Formula & Symmetry & Case & Method & Remark & Result & expt. \\
\hline
Mg2Cd3S3Se2 & No. 44 & -1% uniaxial strain along [001] & DFT (PBEsol) & - & volume per atom 25.1 Å^3/atom & - \\
MoNi4Pd2Zn & P-4m2 & - & DFT (r2SCAN) & - & lattice constant a 3.669 Å; lattice parameter c 7.414 Å; crystal density 10.13 g/cm³; mean NN distance 2.578 Å & - \\
In4Ga2Te3Se3 & No. 156 & +1.2% biaxial strain in the (0001) plane & r²SCAN+D3(BJ) & - & volume per atom 31.3 Å^3/atom & - \\
K6Bi2SC4O16 & No. 203 & - & TM & - & mean density of states in a window of roughly ±0.4 eV centred on EF 0.200 states/eV per atom & - \\
V2Ta2Mo3 & C2/m & on the lattice of V2W2Mo3 & AM05 & - & theoretical band gap 0.00 eV & - \\
Mg4ZnCdO6 & No. 5 & -1% uniaxial strain along [010] & LDA+U & - & theoretical direct gap Eg,dir 2.573 eV & - \\
RbAu2PSe4 & No. 23 & - & r²SCAN+SOC & - & volume per atom 29.7 Å^3/atom & - \\
Mn3Si & Pm-3n & at 6 GPa & DFT (PBEsol) & - & net spin moment 0.36 μ_B/atom & - \\
Ag4Cd2SiGeS8 & No. 6 & -2% biaxial strain in the (001) plane & hybrid DFT (HSE06) & - & volume per atom 22.4 Å^3/atom & - \\
Ca2GeS4 & No. 11 & +1.2% uniaxial strain along [001] & DFT (r2SCAN) & - & volume per atom 23.2 Å^3/atom & - \\
ScInPbCl6 & No. 149 & +0.5% uniaxial strain along [0001] & DFT (r2SCAN) & - & volume per atom 31.8 Å^3/atom & - \\
Ca2Co2N3 & No. 12 & - & DFT (PBEsol) & - & volume per atom 12.2 Å^3/atom & - \\
Hf4CrN4 & No. 87 & - & BEEF-vdW & - & net spin moment 0.02 μ_B/atom & - \\
Fe5Co2Ni & No. 35 & +2% uniaxial strain along [100] & DFT (r2SCAN) & - & net spin moment 2.21 μ_B/atom & - \\
Rh4NiCu & No. 156 & -2.4% uniaxial strain along [0001] & DFT (PBEsol) & - & volume per atom 12.7 Å^3/atom & - \\
GeH4 & No. 15 & - & DFT (LDA) & doubtful: it includes the strain energy of another functional's geometry & E − E(P212121) 120.1 meV/atom & - \\
GaSF & No. 38 & - & HSE06+BSE & - & ground-state direct-exciton binding energy 0.681 eV; real part of the complex refractive index at 589 nm with excitonic effects 2.188 & - \\
Sc2Ti6N & No. 225 & -1.5% uniaxial strain along [001] & DFT (r2SCAN) & - & volume per atom 16.8 Å^3/atom & - \\
CoNiGeSi & No. 6 & +0.5% biaxial strain in the (001) plane & DFT (r2SCAN) & - & distance from Si to its farthest first-shell neighbor 2.380 Å; strain perpendicular to the (001) plane -0.460 % & - \\
ordered Zr0.2Ti0.8Se2 & No. 164 & on the lattice of ZrTi4S10 & DFT (LDA) & - & mean density of states in a window of roughly ±0.4 eV centred on EF 0.354 states/eV per atom & - \\
Y4Pd2ZnGa & No. 166 & - & hybrid DFT (HSE06) & - & formation energy from the elements -0.77 eV atom⁻¹ & - \\
high quartz (SiO2) & - & +1.6% uniaxial strain along [0001], other dimensions held & HSE06@PBE & - & theoretical direct gap Eg,dir 7.617 eV & unstrained SiO2 (P42/mnm): optical gap 8.75 eV (single crystal, 290 K, optical absorption threshold) \\
Mg2HgCdTe4 & P3m1 & - & SevenNet-0 (machine-learned potential) & - & modulus of rigidity (Hill average) 10.97 GPa; Hill-averaged Young's modulus 29.92 GPa; C11 51.93 GPa; C12 30.99 GPa; C13 26.18 GPa; C33 57.37 GPa & - \\
In4AlN3As2 & No. 8 & - & DFT (r2SCAN) & - & mean density of states in a window of roughly ±0.2 eV centred on EF 0.064 states/eV per atom & - \\